| Formula | Symmetry | expt. | Theory | Result |
|---|---|---|---|---|
| Heusler Ni2ZrIn | Fm-3m | - | r2SCAN | density ρ 8.72 g/cm^3; energy above the convex hull of competing phases 4 meV/atom; cohesive energy of the solid 4.77 eV per atom; Fermi-level density of states 0.80 per eV per atom |
| Fe2Gd | Fd-3m | bulk modulus = 104 GPa (powder, energy-dispersive XRD in diamond anvil cell) | PBEsol | K_0 121 GPa |
| Fe5Mn3 (310) surface | Cmmm | - | r2SCAN | surface energy γ 2.25 J/m2 |
| Hf2CoN2 | I4/mmm | - | r2SCAN | density ρ 12.69 g/cm^3; energy above the convex hull of competing phases -22 meV/atom; Fermi-level density of states 0.18 per eV per atom |